With TM, we obtain for Zn6TiO8 (Fm-3m) a mean atomic volume of 10.5 Å3/atom.

Calculations on AlCo5Si4 (P4/mmm) with PBEsol yield a formation energy from the elements of -0.58 eV atom⁻¹.

With PET-OMat-S (machine-learned potential), we obtain for Bi3FeMnO14Sb3 (R-3m) (remark: not the ground state) a frequency of the lowest Γ-point optical mode (negative values denote imaginary frequencies) of -60.26 cm^-1.

Calculations on bismuth sulfide (P21/m) with r2SCAN+D4 (remark: doubtful) yield an electron effective mass of 0.33 m0. Measurements on Bi2S3 (Pnma) find an electron mass of 0.76 m_e (polycrystal, 3.4e+19 carriers per cm³, 295 K).

With rVV10, we obtain for Ga4Al4Se7S (P3m1) (+4.5% biaxial strain in the (0001) plane) an elastic strain energy of 30.13 meV/atom and a ⟨σ∥⟩ (tension positive) of 3.892 GPa.

Calculations on Pb4Hg2Se5Te (P-3m1) with PBEsol yield a theoretical energy gap of 0.00 eV.

With LDA, we obtain for Ba2CoO6P (Fm-3m) (spins alternating (111) planes) (remark: doubtful: it includes the strain energy of another functional's geometry) a ΔE vs. the FM-initialized calculation of -9.59 meV per Co atom.

Calculations on HfS4Ti (P-3m1) with r2SCAN+D3(BJ) yield a theoretical minimum vertical band gap of 0.537 eV.

With PBEsol+DMFT, we obtain for WC-type niobium nitride a largest long-lived d-shell local moment in the paramagnetic state of 0.031 μ_B and a maximum equal-time d-shell moment of 1.567 μ_B.

Calculations on MgRhSi2 (P21/m) with r2SCAN-L yield a theoretical energy gap of 0.00 eV.

With PBEsol+SOC, we obtain for CrTe5 (Cmcm) a net magnetization of 0.35 μ_B/atom.

With MACE-MPA-0 (machine-learned potential), we obtain for Co2Ni2Pt3 (R3m) a modulus of rigidity (Hill average) of 82.69 GPa, an aggregate Young's modulus Y (VRH) of 220.2 GPa, a single-crystal elastic constant C11 of 370.6 GPa, a single-crystal elastic constant C12 of 170.7 GPa, a single-crystal elastic constant C13 of 138.7 GPa and a single-crystal elastic constant C33 of 330.7 GPa.

With HSE06, we obtain for AgGaHg2Te4 (I-42m) a mean atomic volume of 33.1 Å3/atom.

With r2SCAN+D4, we obtain for C2H7N3O2 (P-1) (at 4 GPa) a mean atomic volume of 6.8 Å3/atom. Experiment gives C2H7N3O2 (P-1) at ambient pressure a volume of 7.98 Å³/atom (293 K, diffraction).

Calculations on Zr3Pt2S7Se3 (P3m1) with LDA (remark: doubtful: the gap is so narrow that the bands may be crossed or inverted) yield a theoretical minimum vertical band gap of 0.674 eV.

Calculations on beta-Cl3NY2 (+1.2% uniaxial strain along [010]) with r²SCAN yield a length of lattice vector a of 15.69 angstrom, a lattice parameter b of 3.871 angstrom, a length of lattice vector c of 10.49 angstrom, a D_calc of 3.591 g cm⁻³, an avg. NN distance rNN of 2.507 angstrom and a shortest N–neighbor distance in the first coordination shell of 2.234 angstrom.

Calculations on MgBeCd2Te4 (P3m1) with PET-MAD-S 1.6 (machine-learned potential) yield a modulus of rigidity (Hill average) of 14.75 GPa, an aggregate Young's modulus Y (VRH) of 39.41 GPa, a single-crystal elastic constant C11 of 58.67 GPa, a single-crystal elastic constant C12 of 30.60 GPa, a single-crystal elastic constant C13 of 25.48 GPa and a single-crystal elastic constant C33 of 82.44 GPa.

With PBEsol, we obtain for Fe2MnNb3 (P4/mmm) (remark: doubtful) an electronic density of states near the Fermi level (within about 0.2 eV) of 0.717 states/eV per atom and a maximum spin magnetic moment on a single atom of 1.134 μ_B.

Calculations on Lu2NaNbO6 (R3) (R3 order with 25% unlike pairs) with HSE06 yield a mean atomic volume of 13.0 Å3/atom.

Calculations on Co3FeSc2 (P63/mmc) with r²SCAN (remark: doubtful) yield a single-crystal elastic constant C44 of 36.02 GPa, a Poisson's ratio (Hill) of 0.377, a vL (polycrystal) of 5.381 km/s, a transverse elastic wave velocity in the polycrystal of 2.388 km/s and a Debye temperature (elastic) of 332.7 K.

Calculations on C2Ge3Si3 (Pmm2) (-2.4% uniaxial strain along [001]) with GFN1-xTB (tight binding) yield a mean atomic volume of 17.0 Å3/atom.

With PBEsol, we obtain for Ag2S2SnTe2Zn (P1) an electronic density of states near the Fermi level (within about 0.4 eV) of 0.343 states/eV per atom and an E − E(Fmm2 ordering) of 49.94 meV/atom.

Calculations on Al4CuNi5 (P4/mmm) with BEEF-vdW yield a modulus of rigidity (Hill average) of 54.48 GPa, an aggregate Young's modulus Y (VRH) of 146.3 GPa, a single-crystal elastic constant C11 of 173.9 GPa, a single-crystal elastic constant C12 of 150.9 GPa, a single-crystal elastic constant C13 of 139.7 GPa and a single-crystal elastic constant C33 of 186.4 GPa.

Calculations on Nb3Au5 (P4/mmm) with r²SCAN yield a D_calc of 14.85 g cm⁻³, an avg. NN distance rNN of 2.813 angstrom, a length of lattice vector a of 3.515 angstrom, a length of lattice vector c of 11.43 angstrom and a mean distance d_avg of the 10 nearest atoms from the Nb site of 2.860 angstrom.